Computed values

Task: estimate the DFT-PBEsol result for cubic LiPd2Sb [#225].
Answer: N(E) within ~0.2 eV of E_F 0.404 states/eV per atom, mean magnitude of the group velocity on the Fermi surface 8.017 10⁵ m/s, VRH shear modulus G 32.56 GPa, modulus of elasticity (Hill average) 89.80 GPa, C11 139.5 GPa and C12 116.0 GPa

Task: estimate the DFT-PBE result for hexagonal Au3Cu3Sn2 [#187] (+2% biaxial strain in the (0001) plane, other dimensions held).
Answer: N(E) within ~0.2 eV of E_F 0.294 states/eV per atom, E(ε) − E(0) 6.919 meV atom⁻¹ and mean in-plane stress σ_∥ (positive = tensile) 3.186 GPa

Q: What does DFT-PBEsol give for MnP-type nickel monosilicide (-1% biaxial strain in the (100) plane)?
A: The N(E) within ~0.2 eV of E_F is 0.287 states/eV per atom.

Q: What does DFT-PBE give for rhombohedral TaNb2TiN4 [#160] (on the lattice of TaNb2VN4)?
A: The N(E) within ~0.2 eV of E_F is 0.443 states/eV per atom.

Task: estimate the DFT (r2SCAN) result for orthorhombic MgCu3O4 [#38].
Answer: N(E) within ~0.2 eV of E_F 0.607 states/eV per atom, spin polarization ratio near the Fermi energy -72.73 % and maximum local spin moment 0.610 μB

Task: estimate the PBE+U result for a free-standing 2D crystal of niobium dioxide.
Answer: N(E) within ~0.2 eV of E_F 0.771 states/eV per atom

Q: What does DFT (r2SCAN) give for rhombohedral TiWN2 [#166]?
A: The N(E) within ~0.2 eV of E_F is 0.504 states/eV per atom and the mean magnitude of the group velocity on the Fermi surface is 6.004 10⁵ m/s.

Task: estimate the DFT-PBE result for orthorhombic Pd3Ag3Sn2 [#25] (+3% biaxial strain in the (001) plane, other dimensions held).
Answer: N(E) within ~0.2 eV of E_F 0.416 states/eV per atom and mean in-plane stress σ_∥ (positive = tensile) 5.891 GPa

Q: What does DFT-PBEsol give for tetragonal Cs2AuPI6 [#123] (remark: doubtful)?
A: The N(E) within ~0.2 eV of E_F is 0.280 states/eV per atom.

Q: What does SCAN give for CsRbFe4As4 [C2/m] (spins alternating (110) planes)?
A: The N(E) within ~0.2 eV of E_F is 0.332 states/eV per atom and the maximum local spin moment is 2.559 μB.

Q: What does revPBE give for orthorhombic PbZnSeTe [#69] (at 6 GPa)?
A: The N(E) within ~0.2 eV of E_F is 0.459 states/eV per atom.

Task: estimate the SCAN result for hexagonal Pt2Ge [#194].
Answer: N(E) within ~0.2 eV of E_F 0.354 states/eV per atom

Q: What does DFT-PBE give for hexagonal Ta2CN [#187] (-1.2% uniaxial strain along [0001])?
A: The N(E) within ~0.2 eV of E_F is 0.515 states/eV per atom, the mean magnitude of the group velocity on the Fermi surface is 3.945 10⁵ m/s, the E(ε) − E(0) is 3.982 meV atom⁻¹ and the uniaxial tensile stress (negative in compression) is -9.460 GPa.

Q: What does DFT (LDA) give for monoclinic ZrPdSe4 [#10] (-2.4% uniaxial strain along [001])?
A: The N(E) within ~0.2 eV of E_F is 0.335 states/eV per atom, the E(ε) − E(0) is 2.399 meV atom⁻¹ and the uniaxial tensile stress (negative in compression) is -1.378 GPa.

Task: estimate the DFT (r2SCAN) result for monoclinic BeHg2Zn [#4].
Answer: N(E) within ~0.2 eV of E_F 0.260 states/eV per atom

Q: What does DFT-PBE give for HfNb2CN2 [P-3m1]?
A: The N(E) within ~0.2 eV of E_F is 0.361 states/eV per atom.

Task: estimate the DFT-PBE result for fluorite-type cobalt disilicide [#225] (+1.6% biaxial strain in the (110) plane).
Answer: N(E) within ~0.2 eV of E_F 0.344 states/eV per atom and mean magnitude of the group velocity on the Fermi surface 7.368 10⁵ m/s

Q: What does DFT (r2SCAN) give for Co [Fm-3m]?
A: The N(E) within ~0.2 eV of E_F is 0.650 states/eV per atom, the mean magnitude of the group velocity on the Fermi surface is 5.385 10⁵ m/s, the spin polarization ratio near the Fermi energy is -60.30 % and the maximum local spin moment is 1.915 μB.
Measurements on Co (cubic close-packed (fcc), nanocrystalline, Fm-3m) find an ordered moment of 1.8 μB (film, 21.6 nm, for Co, 300 K, SQUID magnetometry).

Q: What does DFT-PBEsol give for orthorhombic CrMoN2 [#25] (+1% biaxial strain in the (001) plane)?
A: The N(E) within ~0.2 eV of E_F is 0.665 states/eV per atom and the mean magnitude of the group velocity on the Fermi surface is 3.370 10⁵ m/s.

Q: What does DFT-PBE give for tetragonal BaPd2CSe [#99]?
A: The N(E) within ~0.2 eV of E_F is 0.360 states/eV per atom.

Q: What does DFT-PBE give for orthorhombic NbSiO4 [#65]?
A: The N(E) within ~0.2 eV of E_F is 0.209 states/eV per atom, the VRH shear modulus G is 156.5 GPa and the modulus of elasticity (Hill average) is 391.1 GPa.

Task: estimate the LAK result for PtPd3Ni2Si3 [Amm2] (+2% uniaxial strain along [001]).
Answer: N(E) within ~0.2 eV of E_F 0.198 states/eV per atom

Q: What does LDA (VWN) give for a free-standing 2D crystal of TiSSe?
A: The N(E) within ~0.2 eV of E_F is 0.251 states/eV per atom.

Task: estimate the DFT-PBEsol result for hexagonal ordered Ta0.5Nb0.5C [#187] (+1.5% shear strain between [11-20] and [1-100]).
Answer: N(E) within ~0.2 eV of E_F 0.809 states/eV per atom, mean magnitude of the group velocity on the Fermi surface 3.408 10⁵ m/s, E(ε) − E(0) 1.253 meV atom⁻¹ and tangential stress 2.413 GPa

Q: What does DFT-PBE give for monoclinic Ru2AlNi [#10] (at 5 GPa)?
A: The N(E) within ~0.2 eV of E_F is 1.101 states/eV per atom and the mean magnitude of the group velocity on the Fermi surface is 2.828 10⁵ m/s.

Task: estimate the LAK result for Ti2S3Se [P3m1] (remark: doubtful).
Answer: N(E) within ~0.2 eV of E_F 0.141 states/eV per atom

Task: estimate the DFT (r2SCAN) result for MgAg6Zn [P4/mmm].
Answer: N(E) within ~0.2 eV of E_F 0.254 states/eV per atom

Task: estimate the DFT-PBEsol result for B2 lithium auride (+2% biaxial strain in the (111) plane).
Answer: N(E) within ~0.2 eV of E_F 0.238 states/eV per atom, mean magnitude of the group velocity on the Fermi surface 11.14 10⁵ m/s, E(ε) − E(0) 5.351 meV atom⁻¹ and mean in-plane stress σ_∥ (positive = tensile) 2.837 GPa

Q: What does DFT-PBEsol give for tetragonal KCeIrO4 [#107] (remark: doubtful)?
A: The N(E) within ~0.2 eV of E_F is 0.557 states/eV per atom, the spin polarization ratio near the Fermi energy is 65.48 % and the maximum local spin moment is 0.236 μB.

Q: What does r²SCAN+rVV10 give for MoNb [P4/mmm] (on the lattice of MoNi) (remark: doubtful)?
A: The N(E) within ~0.2 eV of E_F is 1.204 states/eV per atom.

Q: What does PBE+D3(BJ) give for monoclinic VSnS4 [#10]?
A: The N(E) within ~0.2 eV of E_F is 0.444 states/eV per atom, the spin polarization ratio near the Fermi energy is 57.96 % and the maximum local spin moment is 0.717 μB.

Q: What does DFT-PBEsol give for bcc iron?
A: The N(E) within ~0.2 eV of E_F is 0.954 states/eV per atom, the mean magnitude of the group velocity on the Fermi surface is 4.144 10⁵ m/s, the spin polarization ratio near the Fermi energy is 44.33 %, the VRH shear modulus G is 102.8 GPa, the modulus of elasticity (Hill average) is 268.1 GPa and the C11 is 327.1 GPa.
Measurements on it find a shear modulus of 80 GPa (α, 298 K), a Young's modulus of 210 GPa (α, 293 K) and a C11 of 237 GPa (α, single crystal).